Q: What does GGA-PBE give for the (0001) surface of trigonal Te (P3121) (11.9 Å film)?
A: The surface energy is 0.33 J/m2.

Q: What does GGA-PBEsol give for the (10-10) surface of hexagonal NiSe (P63/mmc) (15.8 Å film)?
A: The surface energy is 0.65 J/m2.

Q: What does r²SCAN give for tetragonal WMoGe2Si2 (No. 99)?
A: The density of states within about 0.4 eV of the Fermi level is 0.146 states/eV per atom.

Q: What does optB86b-vdW give for TiSe (Pnma)?
A: The calculated band gap is 0.00 eV.

Task: estimate the GGA-PBE result for a neutral Gd vacancy in tetragonal NaGdO2 (No. 141) (periodic cell with 32 atoms).
Answer: net spin moment of the cell 46 μB and largest spin moment on one atom 6.754 μB

Task: estimate the LDA result for the (1 0 0) facet of orthorhombic TiMo (No. 65) (11.1 Å thick film) (remark: doubtful: it includes the strain energy of another functional's geometry).
Answer: surface energy 2.84 J/m2

Task: estimate the GGA-PBEsol result for a neutral Cu vacancy in Ba2CuO2Cl (R-3m) (24-atom cell).
Answer: net spin moment of the cell 1 μB and largest spin moment on one atom 0.155 μB

Task: estimate the GGA-PBEsol result for rhombohedral Si5C2Ge3 (No. 160).
Answer: lattice constant a 3.553 Å and lattice constant c 44.83 Å

Task: estimate the GGA-PBEsol result for the (1 1 0) facet of orthorhombic TiCrH (No. 38) (5.0 Å thick film) (remark: doubtful).
Answer: surface energy 2.14 J/m2

Task: estimate the GGA-PBE result for tetragonal BaSrScNbO6 (No. 129).
Answer: volume 14.0 Å³/atom

Q: What does GGA-PBEsol give for the (001) surface of In (Im-3m) (5.6 Å film) (remark: doubtful: the k-mesh, or the interpolation on it, may be too coarse)?
A: The density of states within about 0.2 eV of the Fermi level is 0.577 states/eV per atom.

Task: estimate the r²SCAN result for a 2D sheet of WVS4.
Answer: density of states within about 0.4 eV of the Fermi level 0.422 states/eV per atom

Experimentally, Ag3PS4 (Pmn21) has a band gap of 2.43 eV (powder, diffuse reflectance).
Task: estimate the GGA-PBEsol result for orthorhombic silver thiophosphate (Ag3PS4) (No. 31).
Answer: calculated smallest direct gap 1.021 eV

Q: What does revPBE+D3(BJ) give for a 2D sheet of β-lead(II) oxide (2L)?
A: The hole mass (harmonic mean over directions) is 1.385 m_e.

Task: estimate the PET-OMAD-S (machine-learned potential) result for the (0 0 1) facet of rock salt indium nitride (No. 225) (11.6 Å thick film).
Answer: surface energy 0.84 J/m2

Q: What does GGA-PBEsol give for a (110) thin film of Co2Pd (approximately 7 Å thick, {100} in cubic notation, with silver replacing the outermost palladium)?
A: The density of states within about 0.2 eV of the Fermi level is 0.892 states/eV per atom, the spin polarisation near the Fermi level is -64.92 % and the largest spin moment on one atom is 1.855 μB.

Q: What does GGA-PBE give for the (0 1 0) facet of orthorhombic ZrTiNbN3 (No. 44) (4.4 Å thick film)?
A: The mean distance to the nearest neighbour is 2.158 Å, the distance between the film's outermost nuclei is 2.578 Å and the shortest distance between two atoms is 2.150 Å.

Experiment gives Y3Au2 (P4/mbm) a = 8.059, c = 3.907 Å (293 K, diffraction).
Task: estimate the GGA-PBEsol result for Y3Au2 (P4/mbm).
Answer: lattice constant a 8.046 Å and lattice constant c 3.752 Å

Task: estimate the PW91 result for Au at the Cd position in tetragonal CdZnS2 (No. 115) (on 1 of 8 sublattice sites) (remark: doubtful: it includes the strain energy of another functional's geometry).
Answer: substitution energy 2.29 eV

As measured, bulk AgGaS2 (I-42d) has a band gap of 2.7 eV (300 K, thermal gap).
Task: estimate the r²SCAN result for the (1 1 0) facet of tetragonal silver gallium sulfide (10.0 Å thick film).
Answer: calculated band gap 2.11 eV

Task: estimate the GGA-PBEsol result for the (1 0 0) facet of orthorhombic AgBiSCl2 (No. 63) (4.0 Å thick film).
Answer: ionization energy 6.30 eV

Task: estimate the LDA result for Au substituting for Mn in NiAs-type MnSe (P63/mmc) (1 in 18) (remark: doubtful: it includes the strain energy of another functional's geometry).
Answer: substitution energy 1.22 eV

Task: estimate the LDA result for I substituting for S in HfSSe (P-3m1) (1 in 8) (remark: doubtful).
Answer: net spin moment of the cell 0.000 μB and largest spin moment on one atom 0.000 μB

Q: What does rVV10 give for orthorhombic MnFePBr (No. 25)?
A: The bulk modulus is 43 GPa.

Task: estimate the GGA-PBEsol result for the (1 0 0) facet of C49 titanium disilicide (No. 63) (3.5 Å thick film).
Answer: surface energy 2.36 J/m2

Task: estimate the r²SCAN result for a sheet of Ga2SeS (P3m1) (1 layer) (remark: doubtful).
Answer: ionization energy 6.42 eV

Task: estimate the GGA-PBE result for TiMg (Pm-3m).
Answer: density of states within about 0.2 eV of the Fermi level 0.821 states/eV per atom and mean Fermi velocity 2.072 10⁵ m/s

Task: estimate the PBE+D3(BJ) result for the (0 1 0) facet of monoclinic indium monotelluride (InTe) (No. 12) (4.4 Å thick film) (remark: doubtful: it includes the strain energy of another functional's geometry).
Answer: surface energy 0.26 J/m2

Task: estimate the PET-OMAD-S (machine-learned potential) result for the (010) surface of TiW7 (Cmmm) (11.2 Å film).
Answer: surface energy 3.27 J/m2

Q: What does HSE give for Ga2AlSbAs2 (P3m1)?
A: The calculated smallest direct gap is 0.648 eV.

Task: estimate the GGA-PBEsol result for cubic Nb3Bi (No. 223).
Answer: volume 18.7 Å³/atom

Task: estimate the rVV10 result for rhombohedral InSbSe3 (No. 160).
Answer: formation energy -0.37 eV/atom